First-principles data

SrMgPdGe2 [I-4m2], +4.5% shear strain between [100] and [001]
functional: HSE06
calculated electronic band gap: 0.0 eV

intermetallic PdAuIn<sub>2</sub> [P4/mmm], pressurized to 10 GPa
functional: r²SCAN
calculated electronic band gap: 0.0 eV

delafossite PtCoO<sub>2</sub>, +3% biaxial strain parallel to (10-10)
functional: PBEsol
calculated electronic band gap: 0.0 eV
experimental value: unstrained PtCoO2 (delafossite 3R, R-3m): band gap 0 eV (metallic, no gap)

Sn<sub>2</sub>PbGeSe<sub>8</sub> [P2/m], shear strain of +1.5% between the [100] and [010] directions
functional: HSE03
calculated electronic band gap: 0.0 eV

La<sub>2</sub>Se<sub>2</sub>S [R-3m]
functional: DSH
calculated electronic band gap: 3.2 eV

intermetallic ScZrRuPt [F-43m], -1% biaxial strain parallel to (001)
functional: SOGGA
calculated electronic band gap: 0.0 eV

intermetallic Ti<sub>2</sub>CuAl<sub>9</sub> [P-3m1]
functional: HSE12s
calculated electronic band gap: 0.0 eV

Ni2Al [Cmc21], at 10 GPa
functional: HISS
calculated electronic band gap: 0.0 eV

intermetallic NbMnRu<sub>2</sub> [P4/mmm]
functional: r²SCAN
calculated electronic band gap: 0.0 eV

intermetallic In<sub>4</sub>RhCu [I422]
functional: AM05
calculated electronic band gap: 0.0 eV

Zr₂MoCN [C2, #5]
functional: PBEsol+DMFT
calculated electronic band gap: 0.0 eV

ZrSe<sub>2</sub> (zirconium selenide) [R-3m], pressurized to 2 GPa
functional: r2SCAN0
calculated electronic band gap: 1.5 eV
experimental value: ZrSe2 (P-3m1) at ambient pressure: band gap 1.18 eV

In<sub>3</sub>Ga<sub>3</sub>S<sub>3</sub>Te<sub>2</sub>Se [P31m]
functional: HSE06+D3(BJ)
calculated electronic band gap: 0.9 eV

K2Au2I3Cl [Cm]
functional: PBEsol
calculated electronic band gap: 2.9 eV

LaYV2O8 [I-4m2]
functional: LC-ωPBE
calculated electronic band gap: 9.9 eV

anatase-type SnO2 [I41/amd]
functional: rVV10
calculated electronic band gap: 1.6 eV
experimental value: SnO2 (phase not stated): band gap 3.5 eV (before swift heavy ion irradiation)